DFT results

| Compound | Method | C33 [GPa] | C44 [GPa] | C66 [GPa] | measured |
|---|---|---|---|---|---|
| FeSi-type CoSi | r²SCAN | 418 | 135 | 135 | C44 = 115.9 GPa (single crystal, 300 K) |
| cubic NbN | BLYP | 579 | 67.2 | 67.2 | C44 = 117 GPa (295 K, neutron scattering) |
| chalcopyrite CuGaTe2 | vdW-DF3-opt2 | 71.1 | 32.6 | 32.8 | - |
| diamond (C) | GGA-PBEsol | 1071 | 574 | 574 | C44 = 576 GPa (diamond, 300 K) |